DFT results

* Au3BiSn3 (space group R-3): r2SCAN length of lattice vector a 8.242 Å, cell length c 18.85 Å, theoretical density 10.38 g/cm3, avg. NN distance r_NN 2.790 Å, minimum atomic pair distance r_min 2.746 Å
* Al3Ca2Ga4Zn (space group P-4m2), Sn_Zn center, 1 out of 4: r2SCAN length of lattice vector a 4.309 Å, cell length c 10.85 Å, mean dopant-site bond length (CN = 4) 2.748 Å, relative change in volume per atom 1.964 %
* As2Ga6InP5 (space group R3m): r2SCAN length of lattice vector a 3.937 Å, cell length c 67.88 Å
* Sc4O (space group Pm-3m): r2SCAN length of lattice vector a 4.552 Å
* monoclinic AlNbO4, Se_Al center, 1 out of 6: PBEsol length of lattice vector a 12.21 Å, cell length b 3.831 Å, cell length c 6.493 Å, mean dopant-site bond length (CN = 6) 2.157 Å, relative change in volume per atom 3.130 %
* Ti6Pb2O (space group P-3m1), Sn substituting for Pb, 1 in 6: r2SCAN length of lattice vector a 5.966 Å, cell length c 4.802 Å, mean dopant-site bond length (CN = 12) 2.957 Å, relative change in volume per atom -0.520 %
* F5FrMnRb (space group Pmmm), Co_Mn center, 1 out of 4: HSE06 length of lattice vector a 4.180 Å, cell length b 6.110 Å, cell length c 6.730 Å, mean dopant-site bond length (CN = 4) 1.895 Å, relative change in volume per atom -0.230 %
* Al3Pd3PtSi (space group R3): r2SCAN length of lattice vector a 6.923 Å, cell length c 8.251 Å
* CoNa2Se2 (space group Ibam): PBEsol (remark: not the ground state) length of lattice vector a 6.399 Å, cell length b 11.90 Å, cell length c 5.718 Å
* CdPb2Se2Te (space group C2): HSE06 length of lattice vector a 4.289 Å, cell length b 6.289 Å, cell length c 12.94 Å, theoretical density 7.731 g/cm3, avg. NN distance r_NN 2.934 Å, mean separation ⟨d⟩ between tellurium and its 6 closest neighbors 3.146 Å
* Cd3Mg2Te6Zn (space group P-4m2): r2SCAN length of lattice vector a 4.558 Å, cell length c 19.40 Å
* cubic CaF2: HSE06 length of lattice vector a 5.468 Å, theoretical density 3.173 g/cm3, avg. NN distance r_NN 2.368 Å, minimum atomic pair distance r_min 2.368 Å; vs measured: a = 5.45 Å, density = 3.18 g/cm³ (natural)
* CuAg4 (space group Immm): r2SCAN (remark: doubtful: the k-mesh, or the interpolation on it, may be too coarse) length of lattice vector a 2.881 Å, cell length b 3.869 Å, cell length c 14.51 Å
* stillwellite-type BO5PSr: HSE06 length of lattice vector a 6.875 Å, cell length c 6.835 Å; vs measured: a = 6.885, c = 6.87 Å (diffraction)
* NiSi2 (space group Fm-3m), Mn_Si center, 1 out of 16: r2SCAN length of lattice vector a 5.388 Å, mean dopant-site bond length (CN = 4) 2.407 Å, relative change in volume per atom -0.071 %
* Ga3In5Se8 (space group Pm), S_Se center (site 8 of 8), 12.5% S-doped: r²SCAN+D3(BJ) length of lattice vector a 6.753 Å, cell length b 3.894 Å, cell length c 16.56 Å, mean dopant-site bond length (CN = 3) 2.522 Å, relative change in volume per atom -1.431 %